DFT results

compound  space group  system  functional  result  observed
Janus SSeSn  -  P3m1 order with 50% unlike pairs  HSEsol  calculated band gap 1.6 eV  SSeSn (alloy, P-3m1): band gap = 1.59 eV (nanostructure, diffuse reflectance)
W4S5Se3  P3m1  -2% biaxial strain in the (0001) plane  PBE+D3(BJ)  electron effective mass 0.47 electron masses  -
S8TiZr3  Pmm2  -  DFT-LDA  density 4.222 g/cm³; mean distance to the nearest neighbour 2.480 Å; lattice constant a 4.255 Å; lattice constant b 8.635 Å; lattice constant c 6.188 Å; mean distance from the S site to its first shell of neighbours 2.771 Å  -
Al3GaO6  R3  +1.5% uniaxial strain along [0001]  DFT (PBEsol)  energy relative to the unstrained cell 2.209 meV/atom; uniaxial stress, positive in tension 5.674 GPa  -